First-principles data

| crystal | space group | system | functional | result | measured |
|---|---|---|---|---|---|
| FePtNi | I4mm, tetragonal | +2.4% equibiaxial strain in (110) | LDA | density of states within about 0.2 eV of the Fermi level 0.925 states/eV per atom; mean Fermi velocity 3.610 10⁵ m/s; spin polarisation near the Fermi level -31.74 %; largest spin moment on one atom 2.608 μB; energy relative to the unstrained cell 11.57 meV/atom; mean in-plane stress, positive in tension 6.047 GPa | - |
| ZrSnO4 | Cmmm, orthorhombic | - | PBEsol | calculated smallest direct gap 2.120 eV | - |
| MnCuZn6 | P4/mmm | +2% biaxial strain in the (001) plane | PBEsol | density of states within about 0.2 eV of the Fermi level 0.355 states/eV per atom; largest spin moment on one atom 2.914 μB; mean in-plane stress, positive in tension -0.067 GPa | - |
| VIrNi | P63/mmc, hexagonal | - | SevenNet-0 (machine-learned potential) | bulk modulus 212 GPa | - |
| Ta3V3CN2 | P3m1, trigonal | - | HSE06 | formation energy -0.8 eV per atom | - |
| Y2InGe | Amm2 | on the lattice of La2InGe | mBEEF | density of states within about 0.2 eV of the Fermi level 0.682 states/eV per atom; mean Fermi velocity 3.797 10⁵ m/s | - |
| LiTlGeF6 | P312, trigonal | - | r2SCAN | hole mass (harmonic mean over directions) 1.286 m_e | - |
| CsNaCdSe2 | I-4m2, tetragonal | with the lattice vectors of CsNaCdS2 | DSH | calculated band gap 2.9 eV | - |
| Cs2MgCl4 | I4/mmm, tetragonal | - | HSE06 | density 3.211 g/cm³; mean distance to the nearest neighbour 2.812 Å; lattice constant a 5.125 Å; lattice constant c 17.00 Å; mean distance from the Mg site to its 6 nearest neighbours 2.538 Å | - |
| Ca3MgTe4 | Pm-3m | - | PBEsol | hole mass (harmonic mean over directions) 0.216 m_e; shear modulus (Hill average) 25.91 GPa; Young's modulus (Hill average) 64.49 GPa; highest zone-centre vibration of the computed cell 187.3 cm⁻¹; energy of mixing from CaTe and MgTe in the Fm-3m structure 32.00 meV/atom; Poisson's ratio (Hill average) 0.245 | - |
| Ag3AuIn8 | Pm-3m | - | PET-OMAD-S (machine-learned potential) | shear modulus (Hill average) 11.78 GPa; Young's modulus (Hill average) 33.15 GPa; highest zone-centre vibration of the computed cell 150.5 cm⁻¹; energy of mixing from AuIn2 and AgIn2 in the Fm-3m structure 1.238 meV/atom; Poisson's ratio (Hill average) 0.407; longitudinal speed of sound in a polycrystal 2.972 km/s | - |
| M-YTaO4 | - | P = 4.5 GPa | HSE06 | calculated band gap 5.7 eV | YTaO4 (C2/c) at ambient pressure: band gap = 5.0 eV (transmittance) |